First-principles data

We ran DFT-PBE on MgSb2Sn (Ima2, #46) and found that its volume is 27.6 Å³/atom. When MoWZr (Imma, #74) is calculated with vdW-DF-C09, the volume is 18.1 Å³/atom. When InGaAl2N4 (Ama2) is calculated with PET-OMat-S (machine-learned potential), the volume is 12.1 Å³/atom. When KLiH2O2 (Pm) (-1% biaxial strain in the (100) plane) is calculated with SevenNet-l3i5 (machine-learned potential), the volume is 13.2 Å³/atom. We ran GFN1-xTB (tight binding) on Se2Zr (Fm-3m, #225) and found that its volume is 23.1 Å³/atom. When Hg3SSe2 (P-3m1) is calculated with DFT (LDA), the volume is 21.5 Å³/atom. When IrMgO6Sr2 (Fm-3m, #225) (under biaxial strain of +1% in the (111) plane) is calculated with PET-OMat-S (machine-learned potential), the volume is 12.8 Å³/atom. We ran AM05 on HgTe (F-43m, #216) and found that its volume is 35.0 Å³/atom. When it is measured, the volume is 33.70 Å³/atom (diffraction).